Computed values

DFT (PBEsol) gives triclinic BeCdGeS3O in P1 (biaxially strained by -2% in the (010) plane) a static dielectric constant of 10.2.
rev-vdW-DF2 gives cubic ZrV4Mo in F-43m a volume of 15.1 Å³ per atom.
r2SCAN meta-GGA gives monoclinic CaZrGeO5 in C2/c a volume of 13.4 Å³ per atom.
r2SCAN+D3(BJ) gives CuSbS4 in C2/c a density of 3.438 g/cm³, a mean distance to the nearest neighbour of 2.250 Å, a lattice constant a of 12.51 Å, a lattice constant b of 8.507 Å, a lattice constant c of 5.782 Å and a β of the conventional cell of 100.1 °.
HSE06 hybrid DFT gives cubic PtPd6Ag in Fm-3m a density of states within about 0.2 eV of the Fermi level of 1.249 states/eV per atom.
MN15-L predicts that 1T-VSe2 (biaxially strained by +0.8% in the (0001) plane) has a calculated band gap of 0.00 eV.
DFT (PBEsol) predicts that monoclinic RbPF6 in C2/m has an electron effective mass of 0.61 electron masses.
r2SCAN+SOC predicts that orthorhombic GaInNAs in Pmn2_1 (biaxially strained by -2% in the (001) plane) has a calculated band gap of 0.00 eV.
r2SCAN+SOC predicts that monoclinic VNb5N3 in Cm has a formation energy of -1.03 eV per atom.
DFT (PBEsol) gives cubic VCo3S4 in P-43m a lowest optical phonon at the zone centre (negative if imaginary) of 116.8 cm⁻¹.
HSEsol+SOC predicts that tetragonal YNi2Al in P4/mmm (using the ScNi2Al cell parameters) has a density of states within about 0.2 eV of the Fermi level of 0.391 states/eV per atom and a mean Fermi velocity of 6.553 10⁵ m/s.
DFT (PBEsol) gives monoclinic ordered Sc0.5Al0.5N in P2/m an elastic Debye temperature of 953.8 K.
PET-OMAD-S (machine-learned potential) gives orthorhombic C5Si3 in Amm2 (remark: without LO-TO splitting) a highest zone-center phonon of 939 cm⁻¹.
DFT (PBEsol) gives YZr2Rh3 in P4/mmm a lowest optical phonon at the zone centre (negative if imaginary) of 60.76 cm⁻¹, a resistivity from phonons at 300 K (in the basal plane) of 28.18 μΩ cm, a resistivity from phonons at 300 K (along c) of 29.41 μΩ cm, an electron-phonon coupling constant λ of 0.719 and an electrons' mean free path at 300 K of 3.920 nm.
DFT-LDA predicts that monoclinic Ga2Al3O8 in C2/m (biaxially strained by +2% in the (010) plane) has a density of states within about 0.4 eV of the Fermi level of 0.414 states/eV per atom.
optB88-vdW gives orthorhombic MnCo in Pmma (biaxially strained by +1% in the (001) plane) a lowest optical phonon at the zone centre (negative if imaginary) of 133.7 cm⁻¹.
r2SCAN meta-GGA predicts that orthorhombic Zr2CO in Pmma has an electron-phonon coupling constant λ of 0.466 and an electrons' mean free path at 300 K of 6.158 nm.
HSE06 hybrid DFT gives tetragonal AgCuIn4 in P4/mmm a bulk modulus of 55 GPa.
BEEF-vdW gives orthorhombic Ag2ZnGa in Cmmm a lowest optical phonon at the zone centre (negative if imaginary) of -30.00 cm⁻¹.
HSE06 hybrid DFT predicts that rhombohedral Pb7Si in R3m has a volume of 38.6 Å³ per atom.
DFT-LDA gives trigonal Ca3Cd2 in P-3m1 a formation energy of -0.27 eV per atom.
DFT (PBEsol) predicts that orthorhombic HfSnO4 in Cmmm ((001)-plane biaxial strain: +1%, cell clamped out of plane) has an energy relative to the unstrained cell of 3.035 meV/atom and a mean in-plane stress, positive in tension of 4.141 GPa.
rev-vdW-DF2 predicts that 3R-LaCuO2 ((0001)-plane biaxial strain: +2.4%, cell clamped out of plane) (remark: doubtful: the differences between the cells may be largely numerical noise or rounding) has a lowest optical phonon at the zone centre (negative if imaginary) of 102.7 cm⁻¹.
DFT (PBEsol) gives tetragonal Ti2NbSi2 in P4/mbm a phonon-limited resistivity at 300 K of 16.0 μΩ cm.
PET-OMat-S (machine-learned potential) predicts that monoclinic ordered HfTe0.75Se0.25 in C2 has a lowest optical phonon at the zone centre (negative if imaginary) of 64.31 cm⁻¹.
HSE06 hybrid DFT gives trigonal InAl5AsSb5 in P3m1 (biaxially strained by -1.5% in the (11-20) plane) a calculated smallest direct gap of 1.148 eV, an energy relative to the unstrained cell of 4.884 meV/atom and a mean in-plane stress, positive in tension of -1.806 GPa.
MS0 predicts that monoclinic Cs2Mg2SnTe4 in C2/m has a volume of 38.8 Å³ per atom.
HSE06+BSE gives hexagonal GaAl2N3 in P6_3mc (biaxially strained by -1% in the (0001) plane) a refractive index at 589 nm with excitons of 2.258. Experimentally, GaAl2N3 (alloy, P63mc) has a refractive index of 2.174 (film, in the basal plane, prism coupling at 632.8 nm).
MACE-MPA-0 (machine-learned potential) predicts that Cr2MoMn in R-3m has an elastic Debye temperature of 502.9 K.
DFT (PBEsol) gives orthorhombic VRuPdAu in Pmmm a formation energy of -0.05 eV per atom.
revTPSS gives tetragonal Mg5CdIr4Ag2 in I4/mmm (remark: doubtful: it includes the strain energy of another functional's geometry) an energy of mixing from Mg3Ir2Ag and Cd3Ir2Ag in the P4/mmm structure of 14.86 meV/atom.
PET-MAD-S 1.6 (machine-learned potential) predicts that AgBr3 in R-3m has a formation energy of -0.35 eV per atom.